compound & space group & system & method & remark & result & observed \\
\hline
NiS6Ti3 & R-3, rhombohedral & +1.5% [1-100] uniaxial strain & DFT (r2SCAN) & - & mean atomic volume 17.1 Å³ per atom & unstrained NiS6Ti3 (R-3): volume 16.95 Å³/atom (diffraction) \\
C32H16B2Co2O8 & P-1, triclinic & +2.4% [100] uniaxial strain & DSH & - & calculated min. direct gap 4.350 eV & - \\
Bi2SSb & R-3m, rhombohedral & - & N12 & - & mean atomic volume 27.7 Å³ per atom & - \\
HfZr2NiSi4 & Pm & -1.5% biaxial strain in the (010) plane & MACE-MPA-0 (machine-learned potential) & - & energy difference ΔE with respect to the unstrained lattice 5.078 meV per atom; mean in-plane stress (negative in compression) -3.376 GPa & - \\
ordered Al0.5In0.5CrO4 & P-3m1, trigonal & lattice parameters set to ScInCr2O8 values & DSH & - & calculated min. direct gap 3.517 eV & - \\
La6O12Ta & R-3, rhombohedral & - & SevenNet-l3i5 (machine-learned potential) & - & Hill shear modulus 47.66 GPa; E_Hill 126.2 GPa; c11 178.1 GPa; c12 91.88 GPa; c13 82.25 GPa; c33 205.2 GPa & - \\
Cs2NaFeClF5 & I4mm & - & PBEsol+DMFT & - & highest long-lived on-site d-electron moment in the paramagnetic (PM) phase 4.809 μB; maximum short-time (τ = 0) d-shell moment 4.827 μB & - \\
CoMgMnPt & F-43m, cubic & lattice parameters set to MgMnRhPt values & DFT (PBEsol) & - & bulk elastic modulus 103 GPa & - \\
AgAsLi2S3Se & Cm, monoclinic & ε_biax = +2.4% in the (100) plane, all other strains zero & hybrid DFT (HSE06) & - & calculated min. direct gap 2.759 eV; energy difference ΔE with respect to the unstrained lattice 5.860 meV per atom; mean in-plane stress (negative in compression) 1.805 GPa & - \\
LaS2Tl & R-3m, rhombohedral & P2/m configuration, 50% heteroatomic pairs & hybrid DFT (HSE06) & doubtful: it includes the strain energy of another functional's geometry & energy relative to the ordered R-3m structure 0.008 meV per atom & - \\
Cu4Pt3 & R3m, rhombohedral & (10-10) biaxial strain, ε = +3% & PET-OMAD-S (machine-learned potential) & - & mean atomic volume 13.7 Å³ per atom & - \\
AgCdS4Sb & I-4, tetragonal & lattice parameters set to AgCdPS4 values & RS-DDH & - & calculated min. direct gap 2.238 eV & - \\